First-principles data

PBEsol gives ScInPbCl6 (P312) a mean electron effective mass of 3.20 electron masses.

PET-OMat-S (machine-learned potential) gives Zr₆AgZn intermetallic (Pm3̄, cubic) a longitudinal speed of sound in a polycrystal of 4.742 km/s, a transverse speed of sound in a polycrystal of 2.614 km/s and an elastic Debye temperature of 313.7 K.

HISS predicts that NpSn₃ intermetallic (P4/mmm, tetragonal) (+1% biaxial strain in the (100) plane) has a computed band gap of 0.00 eV. Measurements on unstrained NpSn3 (Pm-3m) find a band gap of 0 eV (a metal, no gap).

rev-vdW-DF2 predicts that Al1 B1 N2 (Pmma, orthorhombic) (remark: doubtful) has a hole mass (harmonic mean over directions) of 1.842 m_e.

HSE06 gives Br2 Cs2 I4 Nb1 (I4/mmm, tetragonal) (remark: doubtful: a missing or small moment may come from starting with too little spin, or none) a computed band gap of 0.00 eV.

LDA predicts that C₁₂H₁₀AgN₁₂ (P1̄, triclinic) (remark: doubtful: it includes the strain energy of another functional's geometry) has a formation energy of -0.04 eV per atom.

HSE06 predicts that the lithium scandium indium sulfide Li₂ScInS₄ (P222₁, orthorhombic) has a formation energy of -1.41 eV per atom.

PET-OMat-S (machine-learned potential) gives MnPt₁₀ intermetallic (C2/m, monoclinic) a volume of 15.4 Å³ per atom.

r2SCAN gives the copper chromium niobium sulfide Cu₂Cr₃NbS₈ (R3̄m, rhombohedral) a formation energy of -0.97 eV per atom.

r2SCAN predicts that InNi₄ intermetallic (Immm, orthorhombic) (spins alternating (010) planes) has a net magnetic moment of 0.00 μB per atom.

HSE06 predicts that Ir3Fe3Cu2 (Cmmm) has a net magnetic moment of 1.58 μB per atom.

HSE03 gives Cu₈AgAu intermetallic (P2/m, monoclinic) a density of states within about 0.2 eV of the Fermi level of 0.232 states/eV per atom.